compound  symmetry  case  functional  volume [Å³/atom]  measured
Cd2HgTe3  C2221  -  DFT-PBE  36.4  -
TiMoN2  P-6m2  at 9 GPa  DFT-PBEsol  9.5  -
KAgH2O2  Amm2  at 6 GPa  DFT-PBE  11.8  -
AgSb2Au  Cmmm  -  DFT-PBE  23.8  -
GeBi2Sb2Te7  P3m1  biaxial ε_∥ = +2%, (0001) plane  rev-vdW-DF2  33.1  -
CdI2-type HfSe2  -  -  DFT (LDA)  23.3  -
La4Zr3O12  R-3  biaxial ε_∥ = -0.5%, (0001) plane  DFT-PBEsol  13.4  -
BaSrZr2O6  P4/mmm  -  DFT-PBEsol  14.3  -
MgInB2C2  Pmm2  -  DFT (LDA)  11.5  -
Zn2InAl3O8  Cm  -  DFT-PBE  10.8  -
Pb2HfTiO6  P4/mmm  at 5 GPa  DFT-PBE  13.0  -
sulvanite Cu3NbS4  -  -  DFT-PBEsol  19.9  volume = 20.80 Å³/atom (294 K, diffraction)
In2AsSb  C222  [100] axis strained uniaxially by -1%  DFT-PBEsol  24.4  -
TaGe2  P6222  [0001] axis strained uniaxially by +1.5%  DFT-PBEsol  16.0  unstrained TaGe2 (P6222): volume = 15.79 Å³/atom (diffraction)
CuIn2PS2  I-4m2  at 1.5 GPa  PET-OMat-S (machine-learned potential)  22.7  -
ScTlS2  P63/mmc  -  PET-OMat-S (machine-learned potential)  23.5  -